DFT results

tetragonal Ag8Al intermetallic (I4/mmm); GFN1-xTB (tight binding); B_0: 101 GPa
epsilon-Ag3Sn (Pmmn), -1% biaxial strain in the (100) plane; r²SCAN; calculated E_gap: 0.00 eV; vs experimental value: unstrained Ag3Sn (Pmmn): band gap 0 eV (a metal, no gap)
hexagonal MnCoSi (manganese cobalt silicide) (P-62m); PBEsol+DMFT; largest long-lived d-shell local moment in the paramagnetic state: 2.574 μ_B; instantaneous d-shell moment (maximum over sites): 2.959 μ_B
trigonal Cr4Zn2CN (P-3m1); PET-OMat-S (machine-learned potential); formation energy from the elements: -0.15 eV per atom
rhombohedral KInCl3 (potassium indium chloride) (R3); PET-MAD-S 1.6+D3(BJ) (machine-learned potential); formation energy from the elements: -1.72 eV per atom
hexagonal CaHgGe (calcium mercury germanide) (P6_3/mmc); PET-OMat-S (machine-learned potential); B_0: 41 GPa
monoclinic Sc3TiN4 (scandium titanium nitride) (P2/c); MACE-MPA-0 (machine-learned potential); G_H: 168.1 GPa; E_VRH: 401.9 GPa; ν (Hill average): 0.196; longitudinal wave speed c_L in a polycrystal: 9.882 km s⁻¹; isotropic aggregate V_S: 6.080 km s⁻¹; Debye temperature Θ_D from the average sound velocity: 900.9 K
tetragonal RbMgAgTe2 (rubidium magnesium silver telluride) (I-4m2); WC (remark: doubtful); direction-averaged hole mass m_h (harmonic mean): 1.003 m_0
tetragonal In3BiTe2 (indium bismuth telluride) (I4/mmm); optB88-vdW; electronic DOS in a window of about ±0.2 eV centered on the Fermi energy: 0.430 states/eV per atom
In2GaAl2As5 (I-4m2); mBEEF; direction-averaged hole mass m_h (harmonic mean): 0.161 m_0
rhombohedral CaAgTeCl (R-3m); PET-MAD-S 1.6+D3(BJ) (machine-learned potential); G_H: 15.19 GPa; E_VRH: 41.15 GPa; elastic stiffness constant C11: 69.90 GPa; elastic stiffness constant C12: 40.20 GPa; elastic stiffness constant C13: 37.26 GPa; elastic stiffness constant C33: 57.75 GPa
orthorhombic CuAsS (Pbcn); HSE (remark: doubtful: it includes the strain energy of another functional's geometry); formation energy from the elements: -0.25 eV per atom; vs experimental value: CuAsS (Pnma): formation enthalpy -64.3 kJ/mol, or -0.222 eV per atom (at 298 K, by electromotive force measurements)
monoclinic C2H8N6NiS2 (P2_1/c); LDA; calculated E_gap: 1.36 eV
tetragonal CdPb4Se5 (cadmium lead selenide) (I4/mmm); HSE; electron band mass: 0.21 m_0
tetragonal Co5AlCu intermetallic (I4mm), -0.8% biaxial strain in the (001) plane; GGA-PBEsol; electronic DOS in a window of about ±0.2 eV centered on the Fermi energy: 1.090 states/eV per atom; spin polarization P close to the Fermi level: -61.00 %; maximum site-projected spin moment: 1.662 μ_B; strain energy per atom: 0.616 meV atom⁻¹; mean in-plane stress σ_∥ (positive = tensile): -1.078 GPa
tetragonal Ba3In2O6 (barium indium oxide) (I4/mmm), -1.6% biaxial strain in the (001) plane; PET-OMat-S (machine-learned potential); cell volume per atom: 17.7 Å³ per atom; vs experimental value: unstrained Ba3In2O6 (I4/mmm): volume 17.33 Å³/atom (diffraction)
cubic Nb2CrRu intermetallic (Fm-3m); TM; formation energy from the elements: -0.17 eV per atom
β-tungstic oxide (Pbcn), -3% biaxial strain in the (001) plane, other dimensions held; HSE; electron band mass: 0.41 m_0; vs experimental value: unstrained WO3 (P21/c): electron mass 0.9 m_e (298 K, approximate value)
K3AsS4 (I-43m); r²SCAN; direction-averaged hole mass m_h (harmonic mean): 1.518 m_0
tetragonal IrRh6In intermetallic (P4/mmm), +3% uniaxial strain along [001]; r²SCAN; calculated E_gap: 0.00 eV
rhombohedral Zn2In2S5 (zinc indium sulfide) (R3m), -1.5% biaxial strain in the (11-20) plane; rev-vdW-DF2; strain energy per atom: 3.182 meV atom⁻¹; mean in-plane stress σ_∥ (positive = tensile): -1.426 GPa
monoclinic ZnScAlSe2Te2 (C2); GW (G₀W₀@HSE06); calculated E_gap: 2.17 eV
tetragonal Ba6Bi3N2 (barium bismuth nitride) (I4/mmm), +1% uniaxial strain along [110]; HSE (remark: doubtful: it relaxed to a cell whose proportions differ from the given one's by over 8%); cell volume per atom: 37.8 Å³ per atom
orthorhombic Ba2ZnO3 (barium zinc oxide) (Immm), +2% uniaxial strain along [100]; GGA-PBEsol; direction-averaged hole mass m_h (harmonic mean): 1.426 m_0; strain energy per atom: 1.751 meV atom⁻¹; uniaxial stress (tension positive): 1.763 GPa
tetragonal Nb3MoRu2 intermetallic (P4/mmm), -1.5% uniaxial strain along [001]; GGA-PBEsol (remark: doubtful: the k-mesh, or the interpolation on it, may be too coarse); electronic DOS in a window of about ±0.2 eV centered on the Fermi energy: 0.788 states/eV per atom
hexagonal Ti3Nb3Ge2Si (P-62m); LDA; formation energy from the elements: -0.67 eV per atom
tetragonal Li3MgCr2Pd18 intermetallic (I4mm); GGA-PBEsol (remark: not the ground state); formation energy from the elements: -0.20 eV per atom
TiHgS2 (R-3m); r²SCAN; density: 5.856 g/cc; ⟨d_NN⟩: 2.670 Å; length of lattice vector a: 3.407 Å; lattice parameter c: 26.45 Å; average of the 6 shortest interatomic distances from the Ti site: 2.424 Å
trigonal Sc2Te (scandium telluride) (P-3m1); r2SCAN+rVV10; formation energy from the elements: -0.69 eV per atom
V3Te (I-42m); GGA-PBEsol; cell volume per atom: 15.2 Å³ per atom
rhombohedral ordered In0.25Sc0.75N (R3m); r²SCAN; cell volume per atom: 14.8 Å³ per atom
C6N6O3 (P21/c), at 2 GPa; r2SCAN+D3(BJ); minimum optical phonon frequency ω_min at the Γ point (imaginary modes negative): 23.50 1/cm